DFT results

Mn2Ga5 [P4/mbm], -1.5% biaxial strain in the (001) plane | DFT-PBEsol | net moment 0.57 μB per atom [experiment: unstrained Mn2Ga5 (P4/mbm): saturation moment per atom 0.3871 μB (magnetisation measurement)]
ZnO2 [Pa-3, #205] | DFT-PBEsol | volume 9.6 Å³ per atom
laitakarite (Bi4Se3), [11-20] axis strained uniaxially by -1.2% | rVV10 | volume 31.8 Å³ per atom [experiment: unstrained Bi4Se3 (R-3m): volume 30.08 Å³/atom (diffraction)]
TiNi2Si3 [R3m, #160] | DFT-r2SCAN | density of states within about 0.2 eV of the Fermi level 0.231 states/eV per atom
Li4OBr2 [I4/mmm, #139], +2% biaxial strain parallel to (110) | AM05 | mean electron mass 0.41 electron masses
V3IrRh [Cmmm, #65] | DFT-PBEsol | volume 13.4 Å³ per atom
Ga2As2Se3Te3 [P2/m, #10], in the unit cell of Ga2Sb2Se3Te3 | DFT (LDA) | density of states within about 0.2 eV of the Fermi level 0.406 states/eV per atom
KTlCdSnSe4 [I222, #23] | DFT-r2SCAN | volume 28.8 Å³ per atom
HfZrInAl [P4mm] | DFT-HSE06 | volume 20.3 Å³ per atom
Mn2Au3Al [P4mm, #99] | mBEEF | density of states within about 0.2 eV of the Fermi level 0.274 states/eV per atom | spin polarisation near the Fermi level -8.99 % | largest spin moment on one atom 4.184 μB
CTe2 [P-3m1, #164] | DFT (LDA) (remark: doubtful: it includes the strain energy of another functional's geometry) | energy relative to the Pa-3 structure -93.88 meV/atom
Pb4MgS2Se3 [R-3m, #166] | DFT-PBEsol | volume 25.7 Å³ per atom
InYPd5AsP [P4mm, #99] | DFT-HSE06 | density of states within about 0.2 eV of the Fermi level 0.281 states/eV per atom
La3CuZrS7 [P63, #173] | DFT-r2SCAN | hole mass (harmonic mean over directions) 1.562 m_e
HfZrNbSe6 [R3, #146] | r2SCAN+D3(BJ) | energy of formation -1.32 eV per atom
Ti2W2N3 [I4/mmm, #139] | DFT-PBEsol | volume 10.5 Å³ per atom